- LaAuAs(112̄0) slab (space group #156), 6.6-Å-thick slab: hybrid DFT (HSE06) (remark: doubtful: it includes the strain energy of another functional's geometry) surface energy 0.87 J/m²
- ZnTe (space group #59), Cd incorporated on the Zn sublattice (Cd_Zn) (site 1 of 2), 1 in every 12 substituted: DFT (r2SCAN) (remark: doubtful: it includes the strain energy of another functional's geometry) substitution energy 0.12 eV
- SnSb3 (space group Pmm2), Bi substituting for Sb (next to 2 Sb and 4 Sn), 1 in 24: DFT (r2SCAN) (remark: doubtful: the cells may differ in a second way, such as a distortion that only some of them made, so their differences needn't come from the stated change) substitution energy 0.06 eV
- ordered Sc₂As₀.₅Sb₀.₅Bi (space group #10), neutral Bi vacancy (V_Bi) (site 2 of 2), supercell of 32 atoms: HISS density of states within about 0.4 eV of the Fermi level 0.171 states/eV per atom
- HgGeSe(1 0 0) slab (space group #31), 11.6-Å-thick slab: hybrid DFT (HSE06) calculated smallest direct gap 0.743 eV
- CoAu2CuSn4 (space group P3m1), (11-20) surface, 10.3 Å film: MS1 density of states within about 0.2 eV of the Fermi level 0.598 states/eV per atom
- InBi (space group #129), As incorporated on the Bi sublattice (As_Bi), 1 in every 16 substituted: hybrid DFT (HSE06) density of states within about 0.4 eV of the Fermi level 0.249 states/eV per atom
- Zr₇TaC₄N₄ (space group #6), neutral N vacancy (V_N) (site 3 of 4), supercell of 32 atoms: DFT (PBEsol) density of states within about 0.4 eV of the Fermi level 0.322 states/eV per atom
- cubic TiAl₃(1 1 1) slab, 4.6-Å-thick slab: DFT (r2SCAN) work function 4.40 eV
- Fe₃Al₂Ge (space group #194): DFT (r2SCAN) net magnetic moment 0.94 μB per atom
- Co₂PtTe₄ (space group #227), neutral Pt vacancy (V_Pt), supercell of 28 atoms: PBEsol+DMFT largest lasting moment of a d shell in the paramagnet 0.071 μB, largest instantaneous moment of a d shell 1.335 μB
- PdCu₄ (space group #87): DFT (r2SCAN) volume 12.2 Å³ per atom [experiment: PdCu4 (P42/m): volume 12.44 Å³/atom (diffraction)]